We ran HSE06 hybrid DFT on Nb3Ni2 [P63/mmc] (remark: without LO-TO splitting) and found that its highest zone-center phonon is 277 cm-1.
We ran DFT (PBEsol) on CoPd4Zn [P4/mmm] (remark: without LO-TO splitting) and found that its highest zone-center phonon is 236 cm-1.
When Rb3AsS4 [I-43m, cubic] is calculated with PET-MAD-S 1.6 (machine-learned potential) (remark: without LO-TO splitting), the highest zone-center phonon is 373 cm-1.
We ran DFT (PBEsol) on MgS [P63mc, hexagonal] (remark: without LO-TO splitting) and found that its highest zone-center phonon is 411 cm-1. In the lab, MgS (Fm-3m) shows a highest zone-centre phonon of 240 cm⁻¹ (infrared spectroscopy).
We ran PET-OMat-S (machine-learned potential) on HgCdSeTe [P-4m2, tetragonal] (remark: without LO-TO splitting) and found that its highest zone-center phonon is 159 cm-1.
When ZnPb2SnS4 [C2/m] is calculated with PET-OMat-S (machine-learned potential) (remark: doubtful: it relaxed to a cell whose proportions differ from the given one's by over 8%; without LO-TO splitting), the highest zone-center phonon is 378 cm-1.
When Fr3Bi [P63/mmc, hexagonal] is calculated with PET-MAD-S 1.6 (machine-learned potential) (remark: without LO-TO splitting), the highest zone-center phonon is 58 cm-1.
When HfZn3Ga3 [R-3m, rhombohedral] is calculated with PET-MAD-S 1.6 (machine-learned potential) (remark: without LO-TO splitting), the highest zone-center phonon is 231 cm-1.
We ran DFT (PBEsol) on Zn2HfSe4 [I-42m, tetragonal] (remark: without LO-TO splitting) and found that its highest zone-center phonon is 235 cm-1.
When Cu4B4TeSSe6 [P1, triclinic] is calculated with PET-OMAD-S (machine-learned potential) (remark: without LO-TO splitting), the highest zone-center phonon is 617 cm-1.
We ran DFT-LDA on Fe5GaSn2 [I4/mmm] (remark: doubtful: it relaxed to a cell whose proportions differ from the given one's by over 8%; without LO-TO splitting) and found that its highest zone-center phonon is 340 cm-1.
We ran SevenNet-l3i5 (machine-learned potential) on K2Pb2AsP [R3m] (remark: without LO-TO splitting) and found that its highest zone-center phonon is 240 cm-1.
We ran DFT-LDA on NpSe [Fm-3m] (remark: without LO-TO splitting) and found that its highest zone-center phonon is 214 cm-1.
When Ag2Ge4O9 [Pca21, orthorhombic] is calculated with r2SCAN meta-GGA (remark: without LO-TO splitting), the highest zone-center phonon is 887 cm-1.
When ScMnGe [P4/nmm] is calculated with SevenNet-l3i5 (machine-learned potential) (remark: without LO-TO splitting), the highest zone-center phonon is 243 cm-1.
We ran DFT (PBEsol) on BaAl2ZrO6 [R32] (remark: without LO-TO splitting) and found that its highest zone-center phonon is 750 cm-1.
When Hf3Ni4 [I4/mmm, tetragonal] is calculated with MACE-MPA-0 (machine-learned potential) (remark: without LO-TO splitting), the highest zone-center phonon is 176 cm-1.
When COTe [R3m, rhombohedral] (under an applied pressure of 2 GPa) is calculated with rVV10 (remark: without LO-TO splitting), the highest zone-center phonon is 1861 cm-1.
When Co4Pd5In [P4/mmm, tetragonal] is calculated with DFT (PBEsol) (remark: without LO-TO splitting), the highest zone-center phonon is 236 cm-1.
When Co2Pd4Ni3 [C2/m, monoclinic] is calculated with PET-OMat-S (machine-learned potential) (remark: without LO-TO splitting), the highest zone-center phonon is 250 cm-1.
We ran MACE-MPA-0 (machine-learned potential) on Ti2Se3 [P21/m] (remark: without LO-TO splitting) and found that its highest zone-center phonon is 265 cm-1.
When CuInGe2O6 [R3, rhombohedral] is calculated with MACE-MPA-0 (machine-learned potential) (remark: without LO-TO splitting), the highest zone-center phonon is 603 cm-1.
We ran PET-MAD-S 1.6+D3(BJ) (machine-learned potential) on Ca2Al2S5 [P-3m1] (remark: without LO-TO splitting) and found that its highest zone-center phonon is 593 cm-1.
We ran r²SCAN+D3(BJ) on Ca2HgO3 [Immm, orthorhombic] (remark: without LO-TO splitting) and found that its highest zone-center phonon is 403 cm-1.
When SrCd5 [F-43m, cubic] is calculated with DFT-LDA (remark: without LO-TO splitting), the highest zone-center phonon is 215 cm-1.
When ordered Hg0.25Zn0.75Se [I-42m, tetragonal] is calculated with r2SCAN meta-GGA (remark: without LO-TO splitting), the highest zone-center phonon is 226 cm-1.
We ran MACE-MPA-0 (machine-learned potential) on Mg3Be4STe6 [R3m, rhombohedral] (remark: without LO-TO splitting) and found that its highest zone-center phonon is 504 cm-1.
When Cd5Hg3S7Te [Cm, monoclinic] is calculated with PET-OMat-S (machine-learned potential) (remark: without LO-TO splitting), the highest zone-center phonon is 271 cm-1.
We ran MACE-MPA-0 (machine-learned potential) on Rh2RuAl4 [R3m] (remark: without LO-TO splitting) and found that its highest zone-center phonon is 304 cm-1.
We ran rVV10 on C10H4I2N4S4 [P21/c, monoclinic] (remark: without LO-TO splitting) and found that its highest zone-center phonon is 3126 cm-1.
We ran SevenNet-0 (machine-learned potential) on NbNiSi [P4/nmm, tetragonal] (remark: without LO-TO splitting) and found that its highest zone-center phonon is 379 cm-1.
We ran PET-OMat-S (machine-learned potential) on ZnSnHg4S2Se4 [Cm, monoclinic] (remark: without LO-TO splitting) and found that its highest zone-center phonon is 273 cm-1.